At the MS1 level, the neutral Sc vacancy (site 1 of 3) in Sc5Te8 (space group C2/m, no. 12) (26-atom cell) shows a DOS near E_F (about ±0.4 eV) of 0.522 states/eV per atom.
At the r2SCAN+SOC level, PdPt5Ge3 (space group Amm2, no. 38) shows a DOS near E_F (about ±0.4 eV) of 0.237 states/eV per atom.
At the vdW-DF-C09 level, cubic quadruple perovskite LaMn7O12 shows a DOS near E_F (about ±0.4 eV) of 0.421 states/eV per atom, a DOS spin polarization near E_F of -18.81 % and a largest on-site spin moment of 3.786 Bohr magnetons. When LaMn7O12 (C2/m) is measured, the ordered moment is 3.86 μB (for Mn, the largest, on the A-site manganese, at 1.5 K, by neutron diffraction, on a powder).
According to SCAN+rVV10, Se on the O site (site 3 of 4) in Ti6O7 (space group C2/m, no. 12) (1 in 14) has a DOS near E_F (about ±0.4 eV) of 0.409 states/eV per atom.
According to HSE06, Pt4Pd5In4 (space group P-1) has a DOS near E_F (about ±0.4 eV) of 0.320 states/eV per atom.
At the PBEsol level, the neutral Pt vacancy in TiPtAl (space group P63/mmc, no. 194) (36-atom cell) shows a DOS near E_F (about ±0.4 eV) of 0.743 states/eV per atom.
According to r2SCAN+rVV10, a neutral Ge-on-Ni antisite defect in Hf2TiNi4Ge4 (space group Immm, no. 71) (33-atom cell) has a DOS near E_F (about ±0.4 eV) of 0.462 states/eV per atom.
According to PBEsol, Cl substituting for P in CaCu2P2 (space group I4/mmm) (1 in 18) has a DOS near E_F (about ±0.4 eV) of 0.287 states/eV per atom.
According to r2SCAN, S substituting for I (5-fold site) in Ba4PoI4 (space group C2/m) (1 in 12) has a DOS near E_F (about ±0.4 eV) of 0.440 states/eV per atom.
At the TASK level, Hf on the Ti site (next to 6 Ga and 6 Ti) in Ti2Ga (space group Cmcm, no. 63) (12.5% Hf) shows a DOS near E_F (about ±0.4 eV) of 0.773 states/eV per atom.
According to r2SCAN, a neutral Y vacancy (next to 3 As, 1 S and 2 Te) in Y6As3TeS2 (space group C2/m) (36-atom cell) has a DOS near E_F (about ±0.4 eV) of 0.275 states/eV per atom.
At the HSE06 level, a neutral Ru-on-Zr antisite defect (site 3 of 3) in Zr5Ru6Al (space group Immm, no. 71) (24-atom cell) shows a DOS near E_F (about ±0.4 eV) of 0.248 states/eV per atom.
According to r2SCAN-L, W2MnB2 (space group P4/mbm, no. 127) (remark: not the ground state) has a DOS near E_F (about ±0.4 eV) of 0.409 states/eV per atom, a DOS spin polarization near E_F of 1.34 % and a largest on-site spin moment of 2.071 Bohr magnetons.
According to WC, Pt2Ni4Al5Ga (space group Imm2, no. 44) (middle pair) has a DOS near E_F (about ±0.4 eV) of 0.407 states/eV per atom.
According to PBEsol, the neutral Ge vacancy in Al5Ge (space group Cmmm, no. 65) (36-atom cell) has a DOS near E_F (about ±0.4 eV) of 0.418 states/eV per atom.
At the optB86b-vdW level, Ti2MoPd (space group Fm-3m, no. 225) shows a DOS near E_F (about ±0.4 eV) of 0.612 states/eV per atom.
At the HSE06 level, ZrPdAs (space group P31m) shows a DOS near E_F (about ±0.4 eV) of 0.505 states/eV per atom.
According to HISS, Te on the S site (site 3 of 3) in enargite-type Cu3SbS4 (1 in 16) has a DOS near E_F (about ±0.4 eV) of 0.009 states/eV per atom.
According to PBEsol, In on the Pb site in Ti6Pb2O (space group P-3m1, no. 164) (1 in 6) has a DOS near E_F (about ±0.4 eV) of 1.057 states/eV per atom.
At the HSE06 level, Pd on the Al site in CaF2-type platinum dialuminide (1 in 16) shows a DOS near E_F (about ±0.4 eV) of 0.342 states/eV per atom.
According to revTPSS, TaNbCo3Cu (space group R3m, no. 160) has a DOS near E_F (about ±0.4 eV) of 1.327 states/eV per atom.
According to vdW-DF2, NiSn4Sb5 (space group Fmmm, no. 69) has a DOS near E_F (about ±0.4 eV) of 0.570 states/eV per atom.
According to HSE06, a neutral Nb-on-Ti antisite defect in TiHf4NbC6 (space group P3m1, no. 156) (48-atom cell) has a DOS near E_F (about ±0.4 eV) of 0.150 states/eV per atom.
According to LDA, Sc3AsS2 (space group C2/m, no. 12) has a DOS near E_F (about ±0.4 eV) of 0.467 states/eV per atom.
According to r2SCAN+rVV10, Tl on the Al site in LaGa6Al (space group P4/mmm, no. 123) (1 in 4) has a DOS near E_F (about ±0.4 eV) of 0.320 states/eV per atom.
At the OFR2 level, Ta on the Zr site (8-fold site) in Zr5NiSb3 (space group P63/mcm, no. 193) (1 in 20) shows a DOS near E_F (about ±0.4 eV) of 0.646 states/eV per atom.
According to LDA, Mg3Hf2 (space group R-3m) has a DOS near E_F (about ±0.4 eV) of 0.680 states/eV per atom.
At the HISS level, Rh on the Ti site in TiCoSi (space group P31m, no. 157) (1 in 9) shows a DOS near E_F (about ±0.4 eV) of 0.249 states/eV per atom.
At the rev-vdW-DF2 level, Ir substituting for Rh (site 3 of 3) in LaRh3 (space group C2/m) (1 in 27) shows a DOS near E_F (about ±0.4 eV) of 1.004 states/eV per atom.
At the PBEsol level, Ta on the Nb site in TiNbWO8 (space group Amm2, no. 38) (1 in 4) shows a DOS near E_F (about ±0.4 eV) of 0.461 states/eV per atom, a DOS spin polarization near E_F of -37.01 %, a cell spin magnetic moment of 3.48 Bohr magnetons and a largest on-site spin moment of 0.286 Bohr magnetons.
According to LDA, N substituting for C (site 2 of 2) in Ti4C3S (space group P63/mmc) (5.56% N) has a DOS near E_F (about ±0.4 eV) of 0.306 states/eV per atom.
At the PBEsol level, Sr2Au3Ga4Bi (space group C222, no. 21) shows a DOS near E_F (about ±0.4 eV) of 0.376 states/eV per atom.